Calculated properties

Q: What does r2SCAN+D3(BJ) give for alpha-LiGaO2(11-20) surface (slab thickness = 8.7 Å)?
A: The calculated E_gap is 3.29 eV.
In the lab, bulk LiGaO2 (Pna21) shows a band gap of 5.6 eV (powder, optical band gap).

Q: What does GLLB-SC give for ordered MoS1.5Se0.5 (C2/m)?
A: The calculated E_gap is 1.12 eV.
When MoS1.5Se0.5 (alloy, P63/mmc) is measured, the optical gap is 1.79 eV (1 layer, photoluminescence).

Task: estimate the DFT-PBE result for ordered Hf0.5Zr0.5N(100) surface (Pmmn) (slab thickness = 4.7 Å).
Answer: calculated E_gap 0.00 eV

Task: estimate the HSE06@PBE result for a 2D sheet of Bi3SbTe6 (Cm) (2L).
Answer: calculated E_gap 0.77 eV

Q: What does DFT-PBEsol give for Mn2CoNiP2 (P2_1/m)?
A: The calculated E_gap is 0.00 eV.

Q: What does rev-vdW-DF2 give for InBP2 (R3m)?
A: The calculated E_gap is 0.00 eV.

Task: estimate the DFT-PBE result for ordered Cs0.25Rb0.75Cl0.5Br0.5 (I4/mmm).
Answer: calculated E_gap 4.45 eV

Q: What does PBE+U+D3 give for LaCuOS (P-6m2)?
A: The calculated E_gap is 0.62 eV.
Measurements on LaCuOS (ZrCuSiAs type, P4/nmm) find a band gap of 3.1 eV (direct).

Task: estimate the HSE06@PBE result for a 2D sheet of 3R-WS2 (R3m) (3L).
Answer: calculated E_gap 1.64 eV
As measured, WS2 (R3m) has an optical gap of 1.95 eV (film, 1 layer, 295 K, micro-photoluminescence peak).

Q: What does DFT-HSE06 give for W2MoSi6(001) surface (C222) (slab thickness = 19.9 Å)?
A: The calculated E_gap is 0.00 eV.

Q: What does DFT-HSE06 give for In2AlPSb2(010) surface (Cm) (slab thickness = 6.6 Å)?
A: The calculated E_gap is 0.86 eV.

Q: What does PBEsol0 give for InScAl2O6(001) surface (P2_1/c) (slab thickness = 10.3 Å)?
A: The calculated E_gap is 4.02 eV.